With PBEsol, we obtain for gallium- and yttrium-codoped wurtzite AlN, with 8.33% and 8.33% of cation sites occupied, respectively (zero stress, one Al40Ga4Y4N48 special quasirandom structure (SQS)) (remark: not checked against measurements) an a-axis lattice parameter of 3.175 Å and a c lattice parameter of 5.058 Å. With PBEsol, we obtain for wurtzite-structure ZnO with 8.33% of its cation sites occupied by Cd (zero stress, one Zn44Cd4O48 special quasirandom structure (SQS)) (remark: not checked against measurements) an a-axis lattice parameter of 3.259 Å and a c lattice parameter of 5.251 Å. Measurements on Mo2C (Pbcn) find a = 4.737, b = 6.032, c = 5.202 Å (powder XRD, on the paper's own axes). With r²SCAN, we obtain for dimolybdenum carbide (Mo2C) in Pbcn an a-axis length of 4.728 Å, a b-axis lattice constant of 6.056 Å and a unit-cell parameter c of 5.215 Å. With LDA, we obtain for Ba-alloyed SrTiO3 perovskite with 3 Ba on the Sr sublattice per 4 formula units (lowest arrangement found, (001) film at -1% biaxial strain, space group P4mm, pseudocubic axes a ≤ b) (remark: not checked against measurements; functionals give different space groups; for one orientation of the dopants) a cell length a of 3.885 Å, a b lattice parameter of 3.885 Å, a unit cell parameter c of 3.973 Å, a formula-unit volume of 59.97 Å³ and an average M–X–M angle between connected octahedra of 175.6 °. Calculations on rutile-type TiO2 with 1 Al and 1 V substituted on the Ti sublattice per 8-formula-unit cell (stress-free P1 cell, most stable atomic arrangement found, axes from the ideal rutile unit cell (a ≤ b)) with LDA (remark: not checked against measurements) yield a cell length a of 4.533 Å, a b lattice parameter of 4.535 Å, a unit cell parameter c of 2.896 Å, a formula-unit volume of 29.76 Å³ and a max. cell-angle deviation from 90° of 0.7 °. As measured, MgNiSb (F-43m) has a = 6.048 Å (cubic fluorite-like). With RPBE, we obtain for half-Heusler MgNiSb an a-axis length of 6.150 Å. Calculations on wurtzite Al0.67Sc0.33N with B on 8.33% of the cation sites ((0001) film at -3% biaxial strain, one quasi-random Al28Sc16B4N48 cell) with r²SCAN (remark: not checked against measurements) yield an a-axis lattice parameter of 3.150 Å and a c lattice parameter of 5.111 Å. Calculations on layered hexagonal (held flat) Al0.67Sc0.33N with La on 16.7% of the cation sites (clamped to the wurtzite phase's (0001) plane at -1% biaxial strain, one quasi-random Al24Sc16La8N48 cell) with r²SCAN (remark: not checked against measurements) yield an a-axis lattice parameter of 3.389 Å and a c lattice parameter of 4.991 Å. With r²SCAN, we obtain for Mg/Ta co-doped zinc-blende AlN (33.3% Mg and 16.7% Ta, as fractions of cation sites) (zero stress, one Al24Mg16Ta8N48 special quasirandom structure (SQS)) (remark: not checked against measurements) an a-axis lattice parameter of 4.560 Å. Calculations on wurtzite-structure GaN with 16.7% of its cation sites occupied by In ((0001)-oriented film at +3% biaxial strain, single Ga40In8N48 special quasirandom structure) with r²SCAN+rVV10 (remark: not checked against measurements) yield an a-axis lattice parameter of 3.333 Å and a c lattice parameter of 5.173 Å. With r²SCAN+rVV10, we obtain for rutile TiO2 with 6 Ge for Ti in 8 formula units (one quasi-random cell, stress-free, space group Imm2, the ideal rutile cell's axes a ≤ b) (remark: not checked against measurements) a cell length a of 4.448 Å, a b lattice parameter of 4.448 Å, a unit cell parameter c of 2.903 Å and a formula-unit volume of 28.71 Å³. With HSE06, we obtain for polar orthorhombic (Pca21) Hf0.5Zr0.5O2 with Mn on 6.25% of the cation sites and compensating vacancies on 3.12% of the O sites (stress-free, one quasi-random Hf15Zr15Mn2O62 cell) (remark: not checked against measurements) an a-axis lattice parameter of 5.248 Å, a unit-cell parameter b of 5.043 Å and a c lattice parameter of 5.099 Å.